Computed values

1. TaZrN (P4/nmm): PET-OMAD-S (machine-learned potential) Hill-averaged shear modulus G_H 70.38 GPa, VRH Young's modulus 184.0 GPa, C11 308.3 GPa, C12 195.6 GPa, C13 96.58 GPa, C33 165.6 GPa
2. hexagonal SrZn5 (P6/mmm): DFT (PBEsol) mean atomic volume 18.9 Å³ per atom [lab value: SrZn5 (Pnma): volume 19.59 Å³/atom (diffraction)]
3. CdTe, [001], [110] shear strain component = +3%: hybrid DFT (HSE06) lowest zone-center optical phonon frequency (negative if imaginary) 134.9 1/cm
4. K2NaBi (P63/mmc), -2% biaxial strain in the (0001) plane: DFT (r2SCAN) mean atomic volume 38.4 Å³ per atom
5. AlAsSe3 (C2/m): r2SCAN+D3(BJ) Hill-averaged shear modulus G_H 11.46 GPa, VRH Young's modulus 29.35 GPa, Poisson's ratio (Voigt–Reuss–Hill average) 0.281
6. tetragonal Mg5S2Te3 (I-4m2): DFT (PBEsol) (remark: without LO-TO splitting) maximum zone-center phonon frequency (no LO-TO splitting) 331 1/cm
7. monoclinic CdMgZnSSe2 (Cc): DFT (PBEsol) hole effective mass (harmonic mean over directions) 0.338 m_0, Hill-averaged shear modulus G_H 19.57 GPa, VRH Young's modulus 52.72 GPa, highest Γ-point phonon frequency of the simulation cell 337.5 1/cm, ΔE_mix vs. Imm2 CdZn2SSe2 and Imm2 CdMg2SSe2 4.658 meV/atom, Poisson's ratio (Voigt–Reuss–Hill average) 0.347
8. tetragonal SiGe9 (I-4m2), uniaxial [110] strain of -0.8%: DFT (PBEsol) mean atomic volume 22.4 Å³ per atom
9. monoclinic Ge4SSe2Te (P2/m): SevenNet-0 (machine-learned potential) formation energy per atom -0.14 eV per atom
10. tetragonal V8Au (I4/mmm): hybrid DFT (HSE06) DOS within ~0.2 eV of E_F 0.692 states/eV per atom
11. trigonal VW3CN3 (P3m1): hybrid DFT (HSE06) formation energy per atom -0.34 eV per atom
12. hexagonal Ti3Co (P6_3/mmc), in the Ti3Ga lattice: HSE12s DOS within ~0.2 eV of E_F 1.031 states/eV per atom